1. tetragonal CoAgCuBr4 in I-4, tetragonal: PBEsol+U (remark: doubtful) CBM effective mass 6.38 m_e
2. tetragonal Sn2InAg in P4/mmm, tetragonal, +6.75% shear deformation between [100] and [001]: PET-OMat-S (machine-learned potential) (remark: without LO-TO splitting) highest phonon wavenumber at q = 0 (without LO–TO splitting) 115 cm-1
3. Mg2SnSiAs4 in I-4: DFT-PBEsol (remark: doubtful) average electronic part of the relative permittivity 11.05, n_avg (long-wavelength limit, mean over directions) 3.325
4. orthorhombic AlAsO4 in Cmmm, orthorhombic: DFT-PBEsol cell volume per atom 9.0 A^3/atom [experiment: AlAsO4 (P3121): volume 13.61 Å³/atom (173 K, diffraction)]